Calculated properties

| Crystal | Symmetry | System | observed | Method | Remark | Result |
|---|---|---|---|---|---|---|
| Ga4MgCdO8 | F-43m | (001) biaxial strain, ε = -2% | - | HSE06@PBE | - | theoretical direct gap Eg,dir 3.917 eV |
| Ni3Cu3Sn2 | Pm | - | - | MACE-MPA-0 (machine-learned potential) | - | formation enthalpy -0.10 eV/atom |
| L12 TiNi3 | Pm-3m | - | TiNi3 (P63/mmc): volume = 11.67 Å³/atom (diffraction) | AM05 | - | V/N 11.2 Å^3/atom |
| MnSiS3 | - | two-dimensional (2D) nanosheet | - | PBE | doubtful | work function Φ 4.55 eV |
| Al2InGa3As6 | P31m | -0.8% biaxial strain in the (0001) plane | - | GFN1-xTB (tight binding) | - | strain energy per atom 1.231 meV/atom; average in-plane stress (tensile positive) -1.079 GPa |
| MoW6Ta | P2/m | +2% biaxial strain parallel to (001), zero out-of-plane strain | - | PBEsol | - | average DOS within approximately ±0.2 eV of the Fermi level 0.425 states/eV per atom; strain energy per atom 25.51 meV/atom; average in-plane stress (tensile positive) 12.58 GPa |
| PtFe7 | Cmmm | - | - | PBE | - | net magnetization 2.32 μB per atom |
| MgZnGaAl3O8 | R3m | - | - | MACE-MPA-0 (machine-learned potential) | - | formation enthalpy -2.74 eV/atom |
| NiTl2NaF6 | Fm-3m | - | - | PBE+U | - | maximum local spin moment 1.890 μ_B |
| BiSbSeTe2 | Cm | - | - | PET-OMat-S+D3(BJ) (machine-learned potential) | - | VRH shear modulus G 19.64 GPa; Hill-averaged Young's modulus 50.01 GPa; VRH Poisson's ratio 0.273; longitudinal sound velocity vl (polycrystalline) 2.976 km s⁻¹; polycrystalline shear wave velocity 1.662 km s⁻¹; Debye temperature derived from elastic moduli 175.2 K |
| NiAsSe | P213 | at 16 GPa | NiAsSe (P213) at ambient pressure: a = 5.847 Å (diffraction); NiAsSe (jolliffeite, Pa-3) at ambient pressure: density = 7.1 g/cm³ | PBE | - | a 5.651 Å; density 7.825 g/cm3; nearest-neighbor distance averaged over all atoms 2.338 Å; shortest bond length from As to its first coordination sphere 2.330 Å; longest As–neighbour distance in the first coordination sphere 2.453 Å; change in cell volume -11.16 % |
| Al10MoW | P312 | - | - | PBE+rVV10L | - | average DOS within approximately ±0.4 eV of the Fermi level 0.182 states/eV per atom |
| Sr2NbInO6 | Fm-3m | - | Sr2NbInO6 (P21/c): volume = 13.36 Å³/atom (diffraction) | PBE | - | V/N 14.0 Å^3/atom |
| Al7Co | P2/m | (001) biaxial strain, ε = -1.5% | - | PBEsol | - | theoretical band gap 0.00 eV |
| lithium gallium telluride (LiGaTe2) | R3m | - | - | revPBE+D3(BJ) | - | V/N 28.0 Å^3/atom |
| Mo3HfN4 | P2/m | shear strain of +6.75% between the [001] and [010] directions | - | PBE | - | average DOS within approximately ±0.2 eV of the Fermi level 0.436 states/eV per atom; strain energy per atom 34.73 meV/atom; τ 15.56 GPa |
| LuS | F-43m | - | LuS (Fm-3m): formation enthalpy = -416.6 kJ/mol, or -2.159 eV/atom (powder, 298 K, Knudsen effusion mass spectrometry with Gibbs-Duhem integration) | PBEsol | - | formation enthalpy -1.53 eV/atom |
| PdCoFe | Pmm2 | - | - | EAM (force field) | without LO-TO splitting | highest phonon wavenumber at q = 0 (without LO–TO splitting) 265 cm-1 |
| anatase TiO2 | I41/amd | - | electronic permittivity = 6.25 (anatase, single crystal, from square of refractive index), refractive index = 2.55 (anatase, powder), size of the birefringence = 0.073 (anatase, at 589 nm, uniaxial negative) | PBEsol | - | average high-frequency dielectric constant 6.726; long-wavelength refractive index n∞ averaged over polarisation directions 2.594; ne − no -0.107 |
| TiCa2GeAs4 | I-4 | - | - | PBEsol | - | theoretical band gap 0.00 eV |
| PtCo2Pd5 | Pm | - | - | MACE-MPA-0 (machine-learned potential) | - | V/N 14.5 Å^3/atom |
| rock-salt tin monosulfide | - | - | volume = 24.39 Å³/atom (diffraction) | PBE | - | V/N 25.4 Å^3/atom |
| spinel calcium chromite | - | FM ordering | CaCr2O4 (Pnma): ordered moment = 2.88 μB (for Cr, 1.5 K, neutron powder diffraction) | PBEsol+U | - | maximum local spin moment 2.799 μ_B |
| rutile tin dioxide | P42/mnm | +1.6% [001] uniaxial strain | unstrained SnO2 (P42/mnm): volume = 11.97 Å³/atom (diffraction) | optB88-vdW | - | V/N 13.0 Å^3/atom |